| crystal | symmetry | system | theory | remark | result | observed |
|---|---|---|---|---|---|---|
| Cr$_3$N | P312, No. 149 | neutral Cr vacancy (V$_{Cr}$), 24 atoms/cell | r2SCAN | - | mean radial displacement of the defect's first coordination shell (positive outward) -0.040 Å; greatest distance moved by any host atom 0.189 Å | - |
| Ir$_3$VY$_2$ | R$\bar{3}$m, No. 166 | Ta-on-vanadium substitution (Ta$_{V}$), 1 out of 4 | PET-OMAD-S (machine-learned potential) | - | energy of substitution -0.20 eV | - |
| Y3Ru3Ga8 | C2/m | - | r2SCAN | - | length of lattice vector a 13.17 Å; b-axis length 9.675 Å; unit cell dimension c 4.166 Å | - |
| Zn2STe | I-42d | - | SG4 | - | C$_{44}$ 38.68 GPa; Poisson's ratio (Hill) 0.308; polycrystalline P-wave velocity 4.364 km/s; transverse wave speed c$_T$ in a polycrystalline solid 2.299 km/s; Debye temperature from elastic constants 268.6 K | - |
| AgNCO | Cmcm, No. 63 | - | HSEsol | - | calculated widest band gap in the vicinity of the Fermi level 3.112 eV; calculated highest occupied to lowest unoccupied eigenvalue gap 3.112 eV | optical gap 4.0 eV (optical) |
| Sn$_3$In$_5$ | P4/mmm, No. 123 | Si-on-In substitution (Si$_{In}$) (site 1 of 3), 1 out of 20 | r2SCAN+SOC | - | mean density of states in a window of roughly ±0.4 eV centred on E$_F$ 0.461 states/eV per atom | - |
| Ti3N | R-3c | - | PET-MAD-S 1.6 (machine-learned potential) | - | volume 13.8 Å^3/atom | - |
| AlNiRuMg | F$\bar{4}$3m, No. 216 | - | SevenNet-l3i5 (machine-learned potential) | - | lowest optical-branch frequency at the BZ center (negative for an imaginary mode) 177.5 1/cm | - |
| (110) NiYLa$_2$ surface | P4mm, No. 99 | 4.9-Å-thick slab | SOGGA | - | workfunction 2.65 eV | - |
| NaCl-type ScS | - | - | PBEsol | - | mean density of states in a window of roughly ±0.4 eV centred on E$_F$ 0.510 states/eV per atom | - |
| Cd$_2$Pb$_4$Te$_5$Se | C2/m, No. 12 | - | PET-MAD-S 1.6 (machine-learned potential) | - | formation energy per atom -0.50 eV/atom | - |
| UOSe | P4/nmm | neutral U vacancy, 24-atom cell, from the pure elements | PBEsol | - | ΔE$_f$ 3.64 eV | - |
| (010) Bi$_2$HgCaBa surface | Cmc2$_1$, No. 36 | 9.3-Å-thick slab | MS-PBEl | - | electron affinity 1.93 eV | - |
| Sc5Pd4Si6 | C2/m | Ti substituting for Sc (12-fold site), 1 in 10 | r2SCAN | - | length of lattice vector a 13.72 Å; b-axis length 9.473 Å; unit cell dimension c 3.955 Å; average distance from the dopant site to its 12 nearest neighbors 2.863 Å; relative change in volume per atom -1.207 % | - |
| (010) Rb$_2$Se$_5$ surface | C2/m, No. 12 | 12.7-Å-thick slab | r2SCAN | - | ionization energy 4.47 eV | - |
| (10$\bar{1}$0) Al$_3$IrMg$_2$ surface | P6$_3$/mmc, No. 194 | 13.6-Å-thick slab | PBEsol | - | mean density of states in a window of roughly ±0.2 eV centred on E$_F$ 0.405 states/eV per atom | - |
| AlAu$_2$Ti | - | slab model of the (110) surface, thickness ≈ 9 Å, In substituted for the outermost Al | PBEsol | - | calculated bandgap 0.00 eV | - |
| NbMo3Se4Te4 | P3m1 | - | rVV10 | - | formation energy per atom -0.41 eV/atom | - |
| CaO$_2$ | C2/c, No. 15 | Sr-on-Ca substitution (Sr$_{Ca}$), 1 out of 18 | HSE06 | - | calculated widest band gap in the vicinity of the Fermi level 5.276 eV; calculated highest occupied to lowest unoccupied eigenvalue gap 5.276 eV | - |
| WMn2 | P63/mmc | Co substituting for Mn (site 1 of 2), 12.5% Co | r2SCAN | - | mean density of states in a window of roughly ±0.4 eV centred on E$_F$ 1.041 states/eV per atom | - |
| (110) RuMo$_4$Nb$_5$ surface | P4/mmm, No. 123 | 4.5-Å-thick slab | HSE06 | doubtful | mean density of states in a window of roughly ±0.2 eV centred on E$_F$ 0.941 states/eV per atom | - |
| (110) NiSe$_2$ surface | I4$_1$/amd, No. 141 | 9.7-Å-thick slab | HISS | - | calculated bandgap 0.00 eV | - |
| CoS2O6F2 | P-3 | sheet, 2 layers | r2SCAN+rVV10 | - | m$_h$* (harmonic average over directions) 5.391 m₀; maximum site-projected spin moment 2.687 Bohr magnetons | - |
| Bi$_2$AuAs | - | slab model of the (11$\bar{2}$0) surface, film thickness ~10 Å, plane indexed on the ordered lattice | v2-sregTM | - | calculated bandgap 0.00 eV | - |